DFT results

r2SCAN+rVV10 predicts that rhombohedral Hf3Si3N8 (R3) has a hole effective mass (harmonic mean over directions) of 1.536 m0.
GGA-PBE gives rhombohedral Bi (under 3 GPa) a cell volume per atom of 34.0 Å3/atom. Experimentally, Bi (R-3m) at ambient pressure has a volume of 35.07 Å³/atom (78 K, diffraction).
revTPSS predicts that Sn3Si5Ge8 (Cm) (Cm order with 54% unlike pairs) (remark: doubtful: it includes the strain energy of another functional's geometry) has an E − E(Cm order, 50% unlike pairs) of -3.126 meV per atom.
WC gives orthorhombic BiNbO4 (Cmmm) a computed minimum vertical band gap of 1.396 eV. In the lab, BiNbO4 (P-1) shows an optical gap of 3.36 eV (at an unstated temperature, by diffuse reflectance, on a polycrystal).
GGA-PBE predicts that Hg2SeTe (P-4m2) has a bulk modulus B of 38 GPa.
rev-vdW-DF2 gives orthorhombic WMoO6 (Pmc2_1) ((001) biaxial strain, ε = +0.5%) a computed minimum vertical band gap of 2.374 eV.
r²SCAN predicts that monoclinic SnSi3O8 (C2/m) (Cm ordering) has a configurational energy (P2/m ordering taken as zero) of -8.484 meV per atom.
PBE+U gives rhombohedral CaTa2V2O11 (R-3m) a ΔE_f of -2.99 eV atom⁻¹.
rSCAN predicts that cubic Ga4SbAs3 (P-43m) has a computed minimum vertical band gap of 0.370 eV. In the lab, GaAs0.75Sb0.25 (alloy, F-43m) shows a band gap of 1.08 eV (film, 300 K, photoemission).
SevenNet-l3i5 (machine-learned potential) predicts that cubic Pb2TiMnO6 (Fm-3m) (remark: not the ground state) has a longitudinal wave velocity of the polycrystalline aggregate of 5.456 km/s, a v_t (polycrystal) of 2.978 km/s and a Debye characteristic temperature from elastic data of 428.7 K.
SevenNet-l3i5 (machine-learned potential) gives trigonal Tl3As5O9 (P31m) a bulk modulus B of 4 GPa.
EAM (force field) predicts that cubic Pd2NiAg (F-43m) (under 10 GPa) has a cell volume per atom of 13.9 Å3/atom.
HSE06+D3(BJ) gives tetragonal Rb2AgBiCl6 (P4/mmm) a computed minimum vertical band gap of 0.554 eV.
HSE predicts that monoclinic Bi4Se3Te3 (Pm) has a computed bandgap energy of 1.09 eV.
rSCAN predicts that hexagonal AlB2 (P6/mmm) ((10-10) biaxial strain, ε = +1.5%) has a cell volume per atom of 8.6 Å3/atom.
GGA-PBEsol predicts that Na3Ag3O2I2 (P-4m2) (-1% biaxial strain in the (001) plane) has an electron effective mass of 0.23 m0.
PW91 gives monoclinic Sn4SiGe3 (Cm) (+3% biaxial strain parallel to (001), zero out-of-plane strain) a computed bandgap energy of 0.00 eV.
SevenNet-0 (machine-learned potential) gives orthorhombic Li8PbGeO8 (Amm2) a Voigt–Reuss–Hill shear modulus of 35.15 GPa, an E_Hill of 89.75 GPa, a ν_VRH of 0.277, a longitudinal wave velocity of the polycrystalline aggregate of 5.345 km/s, a v_t (polycrystal) of 2.970 km/s and a Debye characteristic temperature from elastic data of 446.5 K.
GGA-PBE gives monoclinic ZrO2 (C2/m) a Voigt–Reuss–Hill shear modulus of 46.63 GPa and an E_Hill of 127.4 GPa. As measured, ZrO2 (monoclinic, P21/c) has a shear modulus of 96.5 GPa. As measured, ZrO2 (phase not stated) has a Young's modulus of 210 GPa (ceramic, sintered).
MACE-MPA-0 (machine-learned potential) predicts that ZnSnO3 (Cm) has a cell volume per atom of 13.1 Å3/atom.
GGA-PBEsol gives B2 RbCl ((110) biaxial strain, ε = -1%) an electron effective mass of 0.36 m0. When unstrained RbCl (phase not stated) is measured, the electron mass is 1.03 m_e (polaron mass, at 5 K or lower, cyclotron resonance).
PET-OMat-S (machine-learned potential) gives rhombohedral ZnRuP2 (R3m) a cell volume per atom of 19.1 Å3/atom.
r²SCAN gives orthorhombic CdSnO3 (Pnma) (uniaxial strain ε = +2.25% along [010]) a cell volume per atom of 12.3 Å3/atom.
GGA-PBE gives tetragonal Hf3ZrO8 (I-42m) a softest optical mode frequency at q = 0 (negative if unstable) of 37.32 cm⁻¹.